DFT results

cubic Sm₂V₂O₇ [Fd3̄m] by r2SCAN+U → energy of formation -3.15 eV per atom
wurtzite indium phosphide [P6₃mc] by r2SCAN+rVV10, averaged at 300 K → mean hole mass 0.70 mₑ [lab value: InP (P63mc): hole mass 0.25 m_e (nanostructure, in the basal plane, magneto-photoluminescence up to 29 T)]
cubic BaNi₄Sn₁₂ [Im3̄] by r2SCAN meta-GGA → net moment 0.00 μB per atom
Na6Sr18MgRu5O36 [P-3] by r2SCAN meta-GGA → volume 14.0 Å³ per atom